[GGA-PBEsol] Ga2PSb in R3m, no. 160 (remark: without LO-TO splitting): highest Γ-point phonon frequency = 351 cm-1
[PET-MAD-S 1.6 (machine-learned potential)] RaPbSeO6 in P312, no. 149: incompressibility = 82 GPa
[r²SCAN+SOC] Cs2HgBr in Cmcm, no. 63 (remark: doubtful): density of electronic states g(E) within roughly 0.2 eV on either side of the Fermi level = 0.425 states/eV per atom
[rev-vdW-DF2] Pb4CGe3 in P-4m2, no. 115, (001) plane strained biaxially by -1.5% (remark: without LO-TO splitting): highest Γ-point phonon frequency = 366 cm-1
[MS1] MgZnO2 in Cmmm, no. 65, (001) plane strained biaxially by +0.75%: volume per atom = 12.7 Å³/atom
[r²SCAN] Cs2ZnCl5 in P4/mmm: volume per atom = 32.4 Å³/atom
[optB88-vdW] TaPt2 in Cmcm, no. 63, -0.75% [100] uniaxial strain: volume per atom = 16.4 Å³/atom; vs expt.: unstrained TaPt2 (Cmcm): volume = 15.90 Å³/atom (diffraction)
[r²SCAN] Be2SSe in I-42d, no. 122, -0.8% [100] uniaxial strain (remark: without LO-TO splitting): highest Γ-point phonon frequency = 637 cm-1
[PET-OMAD-S (machine-learned potential)] HgZn2Te3 in P3m1, no. 156, +1.2% shear deformation between [1-100] and [11-20]: energy relative to the unstrained structure = 0.259 meV per atom, shear stress = 0.234 GPa
[r²SCAN] SnGe2Si5 in Pmm2, -2.4% biaxial strain in the (100) plane: volume per atom = 21.6 Å³/atom
[LDA (VWN)] Cu3Ti-type Cu3Sn, (001) plane strained biaxially by +1.6%: density of electronic states g(E) within roughly 0.2 eV on either side of the Fermi level = 0.260 states/eV per atom
[GW (G0W0@r²SCAN)] InAlB2N4 in Pm, no. 6: calculated Eg (direct) = 3.556 eV
[GGA-PBEsol] CuAl3Sb2Te2 in P-4m2, no. 115: lowest q = 0 optical phonon frequency ν_opt (minus sign if imaginary) = 47.37 cm-1
[SOGGA11] zinc-blende MgSe in F-43m: static k value = 7.0
[GGA-PBEsol] Li2CdGeS3Se in Cm: electron effective mass m* = 0.22 m_0
[LDA] SnSi2C3 in Imm2, no. 44: formation energy referenced to the F-43m phases of SiC and SnC = 43.09 meV per atom
[r²SCAN] NiPt2 in I4/mmm, no. 139: volume per atom = 13.9 Å³/atom
[r²SCAN] Ba2SrCaS4 in P2/m, no. 10, +2.25% [100] uniaxial strain, lateral dimensions fixed: calculated Eg (direct) = 2.607 eV
[vdW-DF] YFI2 in P6_3/mmc, no. 194 (remark: without LO-TO splitting): highest Γ-point phonon frequency = 279 cm-1
[r²SCAN+D3(BJ)] TiF in R-3m, +1% biaxial strain in the (0001) plane: lattice constant a = 2.974 Å, lattice parameter c = 20.42 Å, D_calc = 4.259 g cm⁻³, mean NN distance = 2.098 Å, shortest bond length from F to its first coordination sphere = 2.098 Å, maximum distance from F to its first-shell neighbors = 2.098 Å
[PET-OMAD-S (machine-learned potential)] MgSeO4 (magnesium selenate) in Cmcm, no. 63: lattice thermal conductivity at 300 K, averaged over x, y and z = 7.046 W m⁻¹ K⁻¹, average lattice thermal conductivity of the isotopically pure crystal at 300 K = 7.137 W m⁻¹ K⁻¹
[HISS] Ag2SiS3 in Cc: volume per atom = 21.3 Å³/atom
[r²SCAN] Ta3Ir2In3 in P-62m: formation energy per atom = -0.26 eV atom⁻¹
[SOGGA] VWAl in I4mm, no. 107: density of electronic states g(E) within roughly 0.2 eV on either side of the Fermi level = 0.609 states/eV per atom, mean carrier speed at the Fermi energy = 3.096 10⁵ m/s, direction-averaged ωp = 3.473 eV, intraband plasma frequency ωp (E ∥ ab) = 3.277 eV, Drude plasma energy ħω_p along the c axis = 3.835 eV, ρ0λ averaged over transport directions = 15.67 10⁻¹⁶ Ω m²
[PET-OMat-S (machine-learned potential)] Nb5Hf in C2/m, no. 12, -1.5% [100] uniaxial strain, lateral dimensions fixed (remark: without LO-TO splitting): highest Γ-point phonon frequency = 192 cm-1
[HSE06] Ag2HgSiTe2Se2 in Pc (remark: doubtful: it includes the strain energy of another functional's geometry): formation energy referenced to the Pmn21 phases of Ag2HgSiTe4 and Ag2HgSiSe4 = 5.757 meV per atom
[r²SCAN+SOC] Zr3SSe3Te2 in P3m1: density of electronic states g(E) within roughly 0.2 eV on either side of the Fermi level = 0.196 states/eV per atom
[GGA-PBEsol] LaRhAl4Si2 in P4/mmm, no. 123 (remark: without LO-TO splitting): highest Γ-point phonon frequency = 463 cm-1
[GGA-PBEsol] La2HfZrO7 in Cm, no. 8, pressure: 5 GPa (remark: without LO-TO splitting): highest Γ-point phonon frequency = 659 cm-1
[r²SCAN+SOC] Pd3Sn4 in C2/m: calculated energy band gap = 0.00 eV
[r²SCAN] InGa4As5 in I-4m2, no. 119: D_calc = 5.352 g cm⁻³, mean NN distance = 2.478 Å, lattice constant a = 4.066 Å, lattice parameter c = 28.84 Å, ⟨dNN⟩ (As site, 4-fold coordination) = 2.494 Å
[r²SCAN+SOC] SrMgAg in P4/nmm, no. 129: volume per atom = 28.6 Å³/atom